Simulation summary

CHGNet 0.3.0 (machine-learned potential) run on CaFeO₂ (P4/mmm) finished: bulk modulus = 83 GPa
PET-MAD-S 1.6 (machine-learned potential) run on MgTl₂As₂ (R-3m) finished: bulk modulus = 45 GPa
r2SCAN+D3(BJ)-ATM run on CdCl2 (R-3m) finished: bulk modulus = 21 GPa
DFT-PBE run on NaCl-type YAs finished: bulk modulus = 77 GPa
PET-MAD-S 1.6+D3(BJ) (machine-learned potential) run on BaZnSbF (P4/nmm) finished: bulk modulus = 47 GPa
MACE-MPA-0 (machine-learned potential) run on orthorhombic PtSi finished: bulk modulus = 193 GPa
SevenNet-0 (machine-learned potential) run on ZrSi5C3Ge3 (P3m1) finished: bulk modulus = 115 GPa
DFT-r2SCAN run on Sn₂GeSi₅ (P-42m) finished: bulk modulus = 75 GPa
rVV10 run on α-SnSe (Pnma) finished: bulk modulus = 29 GPa; vs measured: bulk modulus 31.1 GPa (alpha-SnSe, GeS type, orthorhombic Pnma, synchrotron powder XRD in DAC)
DFT-PBE run on GeC3 (P-4m2) finished: bulk modulus = 250 GPa
PET-OMat-S (machine-learned potential) run on SiGe (C2/m) finished: bulk modulus = 72 GPa
MACE-MPA-0 (machine-learned potential) run on TaMo (Cmmm) finished: bulk modulus = 256 GPa